antiperovskite Mn3NiN (Pm-3m): calculated and measured properties

Volume
- calculated, r2SCAN: 11.68 Å³/atom
- calculated, r2SCAN+rVV10: 11.53 Å³/atom
- lab: 11.74 Å³/atom (diffraction)